Computed values

## ScRu<sub>2</sub>Pd<sub>2</sub>Al<sub>3</sub> (space group R3m, #160)
r²SCAN results
mean atomic volume: 14.3 Å³ per atom

## LiLu<sub>4</sub>RhSi<sub>4</sub> (space group P2<sub>1</sub>/m, #11)
r²SCAN results
mean atomic volume: 18.6 Å³ per atom

## K<sub>3</sub>As<sub>11</sub> (space group R3, #146)
r²SCAN+rVV10 results
mean atomic volume: 31.3 Å³ per atom
measured: K3As11 (Pbcn): volume = 30.00 Å³/atom (diffraction)

## DyMgRhPb (space group F-43m)
r²SCAN results
mean atomic volume: 21.2 Å³ per atom

## K<sub>3</sub>InBr<sub>4</sub> (space group R3m, #160)
r²SCAN+rVV10 results
mean atomic volume: 34.8 Å³ per atom

## Sc<sub>5</sub>Ru<sub>3</sub> (space group P6<sub>3</sub>/mcm, #193)
r²SCAN results
mean atomic volume: 18.8 Å³ per atom

## Chinese purple (space group I4/m, #87)
r²SCAN results
mean atomic volume: 13.9 Å³ per atom
measured: BaCuSi2O6 (I41/acd): volume = 13.86 Å³/atom (diffraction)

## Sc<sub>2</sub>Pt<sub>3</sub>In (space group P-3m1, #164)
r²SCAN results
mean atomic volume: 17.7 Å³ per atom

## CsLiCoS<sub>2</sub> (space group P2<sub>1</sub>/c, #14)
r²SCAN results
mean atomic volume: 23.0 Å³ per atom

## kesterite-type CNTS
r²SCAN results
mean atomic volume: 19.0 Å³ per atom

## NiMn2Se4 (space group C2/m)
r²SCAN+rVV10 results
mean atomic volume: 18.7 Å³ per atom

## MnS (space group P42/mnm)
r²SCAN+rVV10 results
mean atomic volume: 21.8 Å³ per atom
measured: MnS (F-43m): volume = 21.95 Å³/atom (diffraction)

## CsCdP (space group P4/nmm)
r²SCAN+rVV10 results
mean atomic volume: 29.1 Å³ per atom

## Cu<sub>3</sub>(SeO<sub>3</sub>)<sub>2</sub>Cl<sub>2</sub> (space group C2/m, #12)
r²SCAN+rVV10 results
mean atomic volume: 15.0 Å³ per atom
measured: volume = 15.19 Å³/atom (292 K, diffraction)

## WNi2Ir4Ga (space group P4/mmm)
r²SCAN results
mean atomic volume: 13.4 Å³ per atom

## FeN3O3Cl (space group P63mc)
r²SCAN+rVV10 results
mean atomic volume: 15.8 Å³ per atom

## ZrSiO4 (space group I41/amd)
r²SCAN+rVV10 results
mean atomic volume: 10.9 Å³ per atom
measured: volume = 10.94 Å³/atom (diffraction)

## Sr<sub>2</sub>HoWO<sub>6</sub> (space group C2/m, #12)
r²SCAN+U results
mean atomic volume: 13.9 Å³ per atom

## Cs<sub>2</sub>Tl<sub>3</sub>I<sub>5</sub>Br<sub>2</sub> (space group Pmmm, #47)
r²SCAN+rVV10 results
mean atomic volume: 41.7 Å³ per atom

## RbCuZrS<sub>3</sub> (space group P2<sub>1</sub>/m, #11)
r²SCAN+rVV10 results
mean atomic volume: 23.2 Å³ per atom

## Ba<sub>3</sub>Cu<sub>2</sub>ZnAs<sub>3</sub> (space group P-62m, #189)
PBE results
mean atomic volume: 26.1 Å³ per atom

## Ba<sub>2</sub>FeVO<sub>5</sub> (space group I4mm, #107)
r²SCAN+U results
mean atomic volume: 14.5 Å³ per atom

## MgScS2 (space group P-3m1)
r²SCAN results
mean atomic volume: 17.9 Å³ per atom

## ScCr(BO<sub>3</sub>)<sub>2</sub> (space group R-3, #148)
r²SCAN+U results
mean atomic volume: 9.3 Å³ per atom

## RbLu(CO3)2 (space group P21/m)
PBE0 results
mean atomic volume: 14.1 Å³ per atom

## Sc4Rh3Ge4 (space group C2/m)
PBE results
mean atomic volume: 17.3 Å³ per atom

## tetragonal Li₂PrSb₂ (space group #129)
r²SCAN+rVV10 results
mean atomic volume: 23.3 Å³ per atom

## UVC<sub>2</sub> (space group Pnma, #62)
r²SCAN results
mean atomic volume: 11.9 Å³ per atom

## Hg<sub>5</sub>O<sub>4</sub>Cl<sub>2</sub> (space group C2/m, #12)
r²SCAN+D4 results
mean atomic volume: 20.1 Å³ per atom
measured: Hg5O4Cl2 (Ibam): volume = 18.49 Å³/atom (diffraction)

## Na3TaS4 (space group R3c)
PBE results
mean atomic volume: 23.9 Å³ per atom

## Ca2Mn3O8 (space group R-3m)
r²SCAN results
mean atomic volume: 11.6 Å³ per atom
measured: Ca2Mn3O8 (C2/m): volume = 11.53 Å³/atom (diffraction)

## Rb<sub>2</sub>MnClF<sub>4</sub> (space group P4/mmm, #123)
r²SCAN+U results
mean atomic volume: 24.6 Å³ per atom